Simulation summary

| formula | space group | system | expt. | method | calculated direct gap Eg,dir [eV] |
|---|---|---|---|---|---|
| CdI2-type magnesium diiodide | - | - | - | HSE03 | 4.500 |
| Sc3AlO6 | R3 | - | - | GW (G0W0@PBEsol) | 6.816 |
| CdZnSSe | P3m1 | +3% biaxial strain in the (11-20) plane, other dimensions held | Cd0.5Zn0.5S0.5Se0.5 (wurtzite, P63mc): band gap 2.45 eV (film, 300 K, optical transmission) | DFT (PBEsol) | 0.428 |
| Ag3AsSe3 | R3c, no. 161 | - | - | PBE0@PBE | 2.491 |